Q: What does r²SCAN give for Fe2ScLiP2 in Pmn21?
A: The ΔH_f is -0.80 eV per atom.

Task: estimate the r2SCAN+rVV10 result for ordered Mn2Br2.5Cl2.5 in Cm.
Answer: ΔH_f -1.27 eV per atom

Q: What does r²SCAN give for spinel-type MoLi2O4?
A: The ΔH_f is -2.31 eV per atom.
Experiment gives MoLi2O4 (R-3) a formation enthalpy of -1520 kJ/mol (298.15 K, National Bureau of Standards evaluation of thermochemical measurements).

Q: What does r²SCAN give for CoUSi in Pnma (no spin)?
A: The ΔH_f is -0.41 eV per atom.

Q: What does r²SCAN give for AlIrNb in P-62c?
A: The ΔH_f is -0.70 eV per atom.

Task: estimate the HSE06 result for LBO (LiB3O5).
Answer: ΔH_f -2.52 eV per atom
Experiment gives LiB3O5 (Pna21) a formation enthalpy of -2335.9 kJ/mol (orthorhombic, 298 K).

Q: What does r²SCAN give for Ce3GeC in Pm-3m?
A: The ΔH_f is -0.52 eV per atom.

Q: What does r²SCAN give for NaB2F7 in P1?
A: The ΔH_f is -3.10 eV per atom.

Q: What does r2SCAN+rVV10 give for RhPd2Te2 in P-3m1?
A: The ΔH_f is -0.15 eV per atom.

Q: What does r2SCAN+U give for CoSbO4 in Cmm2?
A: The ΔH_f is -1.43 eV per atom.

Q: What does HSE06 give for W2TlRbO8 in P-3m1?
A: The ΔH_f is -1.84 eV per atom.

Q: What does HSE06+D3 give for 2H delafossite AlAuO2?
A: The ΔH_f is -1.96 eV per atom.

Task: estimate the HSEsol result for CdBrF in Pnma.
Answer: ΔH_f -1.62 eV per atom

Q: What does r2SCAN+rVV10 give for AlGaZn2Te4 in I-42m?
A: The ΔH_f is -0.29 eV per atom.

Task: estimate the r²SCAN result for AlAuY in P-62m.
Answer: ΔH_f -0.87 eV per atom

Q: What does r²SCAN give for LiBF4 in Cc?
A: The ΔH_f is -3.16 eV per atom.
When LiBF4 (P3121) is measured, the formation enthalpy is -1838.4 kJ/mol (298 K).